Calculated properties

[r2SCAN+rVV10] NbSe2Cl2 in P-1, temperature: 300: lattice thermal conductivity in r2SCAN with dispersion forces at 300 K in the best direction = 8.0 W/(m K), mean lattice thermal conductivity with one isotope of each element at 300 K by the Boltzmann equation in r2SCAN = 4.69 W/(m K), share of the heat-carrying phonons' scattering that is by four-phonon collisions at 300 K by the Boltzmann equation in r2SCAN = 5 %, free path beyond which half of the heat is carried at 300 K by the Boltzmann equation in r2SCAN = 54.8 nm
[DFT-r2SCAN] Tl5O2 in R3m: width of the hyperbolic range of photon energy = 0.00 eV, chroma C* = 7, lightness L* = 64, redness a* = 3, yellowness b* = -6, least plasma energy over polarisations = 2.11 eV
[r2SCAN+rVV10] TlPdRbAs2 in Cmcm: calculated band gap = 0.43 eV
[PBEsol, harmonic] BeTiB in Imma: lowest optical phonon at Γ (negative if imaginary) by PBEsol = 277 cm⁻¹, highest phonon at Γ without the LO shift by PBEsol = 908 cm⁻¹, lowest phonon among the waves that double the cell (negative if imaginary) by PBEsol = 58 cm⁻¹, most imaginary phonon (negative, or 0 if there is none) by PBEsol = 0 cm⁻¹, top of the phonon spectrum by PBEsol = 911 cm⁻¹, mean phonon frequency by PBEsol = 474 cm⁻¹
[DFT-r2SCAN] Be7SiN6 in Pmn2_1 (remark: without LO-TO splitting): highest zone-center phonon = 1104 cm⁻¹
[DFT-r2SCAN] YLaSi2H2 in Amm2: phonon-limited resistivity at 300 K = 24.1 μΩ cm
[DFT-r2SCAN] SrSi2-type barium disilicide: density = 4.20 g/cm³, energy above competing phases = 21 meV/atom, cohesive energy = 4.23 eV/atom; vs observed: BaSi2 (orthorhombic BaSi2 type, Pnma): density = 3.68 g/cm³
[DFT-r2SCAN] Ir2ScGdH4 in Amm2: density = 10.64 g/cm³, cohesive energy = 4.64 eV/atom, states at Fermi level = 0.071 per eV per atom
[DFT-r2SCAN] KCs5As2 in P4/mmm: electronic permittivity = 6.76
[r2SCAN+rVV10] InMoSi2 in P4/mmm: formation energy = -0.22 eV per atom
[r2SCAN+rVV10] K2NaBP2 in P4/mbm: magnetic moment = 0.00 μB per atom
[DFT-r2SCAN] BiTe in P-3m1: formation energy = -0.22 eV per atom; vs observed: formation enthalpy = -34 kJ/mol, or -0.1762 eV/atom (298 K, EMF of concentration cells)
[DFT-HSE06] cubic perovskite cesium magnesium chloride: calculated least direct gap = 5.73 eV; vs observed: CsMgCl3 (P63/mmc): band gap = 8.5 eV
[r2SCAN+rVV10] H8Si7O3F6 in P1: volume = 14.6 Å³ per atom
[DFT-HSE06] BiFr3Br6 in P4_2/m: calculated band gap = 4.22 eV
[DFT-r2SCAN] W3Cd2Rb2O12 in R3: density = 5.44 g/cm³, energy above competing phases = 78 meV/atom, cohesive energy = 5.35 eV/atom